DFT results

At the r2SCAN+U level, monoclinic BaFeAs2O8 (space group No. 12) shows an atomic volume of 14.2 A^3/atom. According to r2SCAN, monoclinic CdIrFe3 (space group No. 10) has an atomic volume of 14.0 A^3/atom. According to r2SCAN, orthorhombic AlFe24Ti6Si17 (space group No. 71) has an atomic volume of 10.7 A^3/atom. At the r2SCAN level, orthorhombic Ag2OF (space group No. 67) shows an atomic volume of 14.2 A^3/atom. At the r2SCAN level, rhombohedral Rh4Fe3 (space group No. 148) shows an atomic volume of 13.6 A^3/atom. According to r2SCAN+rVV10, monoclinic BiGa2SrAs (space group No. 11) has an atomic volume of 27.4 A^3/atom. At the r2SCAN level, triclinic Nb2NdRbO6 (space group No. 1) (spin polarization neglected) shows an atomic volume of 15.6 A^3/atom. According to r2SCAN, hexagonal SnSc2Ge (space group No. 194) has an atomic volume of 23.9 A^3/atom. According to r2SCAN, Be3CrN4 (space group Pmn21) has an atomic volume of 8.2 A^3/atom. According to r2SCAN, triclinic PrCs3N2 (space group No. 2) has an atomic volume of 60.1 A^3/atom. According to r2SCAN+rVV10, orthorhombic VTiTbN4 (space group No. 33) has an atomic volume of 13.0 A^3/atom. According to r2SCAN+rVV10, luberoite (Pt5Se4) (spin polarization neglected) has an atomic volume of 20.1 A^3/atom. As measured, Pt5Se4 (P21/c) has a volume of 18.35 Å³/atom (diffraction). At the r2SCAN level, Ru2Cu4Si (space group Cmc21) shows an atomic volume of 12.1 A^3/atom. According to r2SCAN+U, orthorhombic VNi3O5 (space group No. 29) has an atomic volume of 9.9 A^3/atom. At the r2SCAN+rVV10 level, triclinic NiMgGe3As4 (space group No. 1) (spin polarization neglected) shows an atomic volume of 21.2 A^3/atom. According to r2SCAN, tetragonal Fe8S7Cl (space group No. 99) has an atomic volume of 19.4 A^3/atom. According to r2SCAN, tetragonal Ni2CrV (space group No. 119) has an atomic volume of 11.8 A^3/atom. According to r2SCAN, triclinic RuSi3 (space group No. 2) has an atomic volume of 16.4 A^3/atom. According to r2SCAN, Sc2InN3 (space group P-3m1) (no spin) has an atomic volume of 11.8 A^3/atom. According to optB86b-vdW, monoclinic carbon dioxide (CO2) (space group No. 5) has an atomic volume of 9.1 A^3/atom. As measured, CO2 (Pa-3) has a volume of 14.82 Å³/atom (150 K, diffraction). According to r2SCAN+rVV10, orthorhombic NiSi2Se5F (space group No. 65) has an atomic volume of 24.4 A^3/atom. According to r2SCAN, monoclinic MoAl2O6 (space group No. 14) has an atomic volume of 10.5 A^3/atom. At the r2SCAN0 level, parawollastonite (monocalcium silicate) shows an atomic volume of 13.1 A^3/atom. When CaSiO3 (P21/c) is measured, the volume is 13.15 Å³/atom (diffraction). At the r2SCAN level, CaMn5Al7 (space group Imm2) shows an atomic volume of 15.9 A^3/atom.